DFT results

With MACE-MPA-0 (machine-learned potential), we obtain for Al on the Sn site (site 2 of 2) in GeO₈Sn₃ [No. 65] (1 in 6) a substitution energy of -2.06 eV.
With DFT (LDA), we obtain for the (110) surface of ScGa [Pm-3m] (9.5 Å film) a density of states within about 0.2 eV of the Fermi level of 0.831 states/eV per atom.
With rVV10, we obtain for SnGe3SSe3 [Pm] a lattice constant a of 4.479 Å, a lattice constant b of 3.974 Å, a lattice constant c of 11.31 Å, a density of 4.994 g/cm³, a mean distance to the nearest neighbour of 2.591 Å and a mean distance from S to its 3 nearest neighbours of 2.620 Å.
With PBE+D3(BJ), we obtain for Bi₂Ca(001) surface [No. 63] (11.3 Å film) a work function of 3.75 eV.
With DFT-PBEsol, we obtain for Co₄Ge₂HfSi₂Zr [No. 38] an energy of formation of -0.68 eV per atom.
Calculations on NaCl-type BrTl(110) surface (18.6 Å film) with DFT-PBEsol yield a surface energy of 0.17 J/m².
Calculations on a two-dimensional structure of MoSeTe [No. 160] (1 layer) with PET-OMAD-S+D3(BJ) (machine-learned potential) yield a cleavage energy of 0.99 J/m².
Calculations on tetragonal FeZr₂(101) surface (6.3 Å film) with DFT (r2SCAN) yield a calculated band gap of 0.00 eV. In experiments on bulk FeZr2 (I4/mcm), the band gap is 0 eV (a metal, no gap).
Calculations on a two-dimensional structure of CGe [No. 194] (2 layers) with DFT (LDA) yield an ionization potential of 4.89 eV.
Calculations on a neutral Si-on-Au antisite defect in AuCoSi₄ [No. 12] (under -0.8% of biaxial strain in the (10-10) plane (on the ordered crystal's own axes), 24-atom cell, from the pure elements) with MACE-MPA-0 (machine-learned potential) yield a defect formation energy of 0.50 eV.
With PET-OMAD-S (machine-learned potential), we obtain for wurtzite AlN(101̄0) surface [No. 186] (8.1 Å film) a surface energy of 2.23 J/m².
With HSEsol, we obtain for β-N₄Si₃(0001) surface (5.9 Å film) a calculated band gap of 3.54 eV. In experiments on bulk N4Si3 (amorphous), the band gap is 5.0 eV (approximate value).
Calculations on As on the Ge site (site 4 of 4) in GeSiSn [No. 156] (25% As) with optB88-vdW yield a calculated gap between filled and empty levels of 0.000 eV.
Calculations on a sheet of Ga3SbTe6 with DFT-PBE yield a mean distance to the nearest neighbour of 2.687 Å, a height between the outermost atoms of 8.451 Å, a lattice constant a of 4.200 Å, a lattice constant b of 6.974 Å and a mean distance from Ga to its 6 nearest neighbours of 3.002 Å.
Calculations on LiNa₃S₄(112̄0) surface [No. 187] (8.6 Å film) with DFT-PBEsol yield an ionization potential of 4.14 eV.
Calculations on Ge₂HfO₈Zr [No. 8] with DFT (r2SCAN) (remark: doubtful: it includes the strain energy of another functional's geometry) yield an energy of mixing from ZrGeO4 and HfGeO4 in the C2/m structure of 0.134 meV/atom.
Calculations on Cl substituting for S (site 1 of 7) in NbW3S7Se [P3m1] (1 in 21) with rev-vdW-DF2 (remark: doubtful: the average over energy may be far from the value at the Fermi level itself, and can even change the other way) yield a density of states within about 0.4 eV of the Fermi level of 0.190 states/eV per atom.
Calculations on AuCuSn₂(001) surface [No. 58] (8.7 Å film) with DFT-PBEsol (remark: doubtful: it includes the strain energy of another functional's geometry) yield a surface energy of 0.88 J/m².
Calculations on neutral interstitial N in CCrMoN [No. 187] (32-atom cell, from the pure elements) with DFT (r2SCAN) yield a defect formation energy of 3.52 eV.
Calculations on L12 Au₃Pd [No. 221] with PET-OMAD-S (machine-learned potential) yield a volume of 16.3 Å³ per atom.
With DFT-PBE, we obtain for CuPt-ordered AsGa₂P(112̄0) surface [No. 160] (7.8 Å film) an electron affinity of 3.97 eV.
With DFT-PBE, we obtain for AlLaLi₂ [No. 225] a lattice constant a of 6.983 Å.
Calculations on Ge₆PbSnTe₈ [No. 8] with DFT (r2SCAN) yield a volume of 29.6 Å³ per atom.
Calculations on BaCaO₈W₂ [No. 82] with DFT-PBEsol (remark: doubtful) yield a hole mass (harmonic mean over directions) of 2.374 m_e.